Q: What does DFT-r2SCAN give for Mg replacing Sn in ordered Si<sub>0.5</sub>Ge<sub>0.25</sub>Sn<sub>0.25</sub> [R3m, No. 160] (1 in every 7 substituted)?
A: The density of states within about 0.4 eV of the Fermi level is 0.142 states/eV per atom.

Q: What does SevenNet-0+D3(BJ) (machine-learned potential) give for delafossite CuInO<sub>2</sub> [R-3m, No. 166]?
A: The volume is 13.9 Å³/atom.
In experiments on it, the volume is 13.60 Å³/atom (diffraction).

Q: What does MACE-MPA-0 (machine-learned potential) give for NiAgAl2 [R3m]?
A: The shear modulus (Hill average) is 34.30 GPa, the Young's modulus (Hill average) is 92.63 GPa, the elastic constant C11 is 137.9 GPa, the elastic constant C12 is 84.40 GPa, the elastic constant C13 is 72.62 GPa and the elastic constant C33 is 201.3 GPa.

Q: What does DFT (LDA) give for the hcp Ni (0001) surface [P6<sub>3</sub>/mmc, No. 194] (film thickness 4.0 Å)?
A: The density of states within about 0.2 eV of the Fermi level is 1.918 states/eV per atom, the spin polarisation near the Fermi level is -81.29 % and the largest spin moment on one atom is 0.683 μB.

Task: estimate the DFT-PBEsol result for the neutral Bi vacancy (site 1 of 2) in a sheet of Bi<sub>2</sub>InSbTe<sub>6</sub> (20 atoms per supercell).
Answer: height between the outermost atoms 7.502 Å, mean outward shift of the defect site's first shell of neighbours 0.014 Å and largest shift of a host atom 1.999 Å

Task: estimate the DFT-r2SCAN result for the (111) surface of antifluorite Li2S [Fm-3m] (6.6 Å film).
Answer: ionization energy 4.94 eV

Q: What does DFT (LDA) give for the (11-20) surface of Pb5Se4Te [R-3m] (4.4 Å film)?
A: The computed smallest direct gap is 1.412 eV.

Task: estimate the DFT (LDA) result for B replacing C (site 3 of 5) in ordered Sn<sub>0.2</sub>Si<sub>0.8</sub>C [Cm, No. 8] (1 in every 15 substituted) (remark: doubtful).
Answer: net spin moment of the cell 0.331 μB and largest spin moment on one atom 0.055 μB

Task: estimate the DFT-r2SCAN result for the neutral Se vacancy (4-fold site) in a sheet of HfSe<sub>6</sub>Sr (vs. pure elements, 32 atoms/cell) (remark: doubtful: it includes the strain energy of another functional's geometry).
Answer: formation energy 0.33 eV

Q: What does DFT (LDA) give for the Cd<sub>2</sub>S<sub>3</sub>Se<sub>2</sub>Zn<sub>3</sub> (11-20) surface [R3m, No. 160] (film thickness 4.0 Å) (remark: doubtful: it includes the strain energy of another functional's geometry)?
A: The surface energy is 0.43 J/m2.

Task: estimate the DFT-r2SCAN result for the (100) surface of LaRu2Si2 [I4/mmm] (8.4 Å film).
Answer: density of states within about 0.2 eV of the Fermi level 0.701 states/eV per atom

Task: estimate the BLYP result for the PSn (11-20) surface [P-3m1, No. 164] (film thickness 4.2 Å) (remark: doubtful: it includes the strain energy of another functional's geometry).
Answer: surface energy 0.29 J/m2

Task: estimate the PBE+D3 result for the neutral In vacancy (site 2 of 4) in AlIn<sub>2</sub>N<sub>3</sub> [P3m1, No. 156] (36 atoms per supercell).
Answer: net spin moment of the cell 3 μB and largest spin moment on one atom 0.818 μB

Task: estimate the DFT (LDA) result for the Al<sub>2</sub>CS (11-20) surface [R3m, No. 160] (film thickness 13.8 Å) (remark: doubtful: it includes the strain energy of another functional's geometry).
Answer: surface energy 1.40 J/m2

Q: What does DFT-PBEsol give for Lu<sub>3</sub>O<sub>6</sub>Y [Pm, No. 6]?
A: The volume is 12.7 Å³/atom.

Task: estimate the DFT-PBEsol result for Si replacing C in CSZr<sub>2</sub> MAX phase [P6<sub>3</sub>/mmc, No. 194] (1 in every 8 substituted).
Answer: lattice constant a 3.431 Å, lattice constant c 12.15 Å, mean distance from the doped site to its 6 nearest neighbours 2.491 Å and change in volume per atom 2.965 %

Task: estimate the vdW-DF-C09 result for a nanosheet of SeTeZr [P3m1, No. 156] (1L).
Answer: work function 4.95 eV

Q: What does PET-OMat-S (machine-learned potential) give for TaNbC2 [P4/mmm]?
A: The volume is 11.3 Å³/atom.

Q: What does DFT-PBE give for CaMg<sub>2</sub>O<sub>8</sub>P<sub>2</sub> [R3m, No. 160]?
A: The formation energy is -2.47 eV/atom.

Task: estimate the DFT-PBE result for Mn<sub>2</sub>NiZn [P4/mmm, No. 123].
Answer: density of states within about 0.2 eV of the Fermi level 0.671 states/eV per atom, mean Fermi velocity 3.280 10⁵ m/s, spin polarisation near the Fermi level -45.08 % and largest spin moment on one atom 3.227 μB

Task: estimate the DFT-PBE result for AlInO<sub>6</sub>Y<sub>2</sub> [R3, No. 146].
Answer: density 5.472 g/cm³, mean distance to the nearest neighbour 2.042 Å, lattice constant a 5.491 Å, lattice constant c 14.49 Å and mean distance from Y to its 6 nearest neighbours 2.290 Å

Q: What does SCAN give for delta-GaSe [P6<sub>3</sub>mc, No. 186] (remark: doubtful: it includes the strain energy of another functional's geometry)?
A: The formation energy is -0.62 eV/atom.
Measurements on GaSe (phase not stated) find a formation enthalpy of -158.99 kJ/mol (298 K).

Task: estimate the revPBE result for the CoMn<sub>2</sub>NiP<sub>2</sub> (0 1 0) surface [P2<sub>1</sub>/m, No. 11] (film thickness 3.4 Å).
Answer: work function 4.24 eV

Q: What does DFT-PBEsol give for Ga replacing Si (next to 2 Ge and 2 Si) in CGeSi<sub>2</sub> [Pmm2, No. 25] (1 in every 16 substituted)?
A: The density of states within about 0.4 eV of the Fermi level is 0.207 states/eV per atom.

Task: estimate the DFT-r2SCAN result for the (100) surface of MoIrCuAl6 [I4mm] (6.0 Å film).
Answer: density of states within about 0.2 eV of the Fermi level 0.537 states/eV per atom

Q: What does DFT (LDA) give for a neutral Bi interstitial in CaZnBiF [P4/nmm] (32-atom cell)?
A: The computed gap between filled and empty levels is 0.000 eV.

Task: estimate the DFT-PBE result for a nanosheet of Hf<sub>3</sub>S<sub>4</sub>Se<sub>2</sub>.
Answer: ionization energy 5.79 eV

Task: estimate the SCAN result for a thin film exposing the (010) face of ordered W<sub>0.5</sub>Mo<sub>0.5</sub>Si<sub>2</sub> (~8 Å thick ({001} of the parent tetragonal lattice), outermost Si replaced by As) (remark: doubtful).
Answer: work function 4.88 eV

Task: estimate the DFT-r2SCAN result for Al<sub>5</sub>GaSb<sub>6</sub> [Cm, No. 8].
Answer: shortest distance between two atoms 2.664 Å

Q: What does HSE03 give for the ordered PbS<sub>0.75</sub>Se<sub>0.25</sub> (11-20) surface [R-3m, No. 166] (film thickness 8.4 Å)?
A: The electron affinity is 3.26 eV.

Q: What does DFT-r2SCAN give for Ag<sub>3</sub>BiIn<sub>2</sub>O<sub>6</sub> [C2/m, No. 12] (remark: doubtful: it includes the strain energy of another functional's geometry)?
A: The formation energy is -1.09 eV/atom.

Task: estimate the SevenNet-0 (machine-learned potential) result for BiNaY [I4/mmm, No. 139].
Answer: volume 33.6 Å³/atom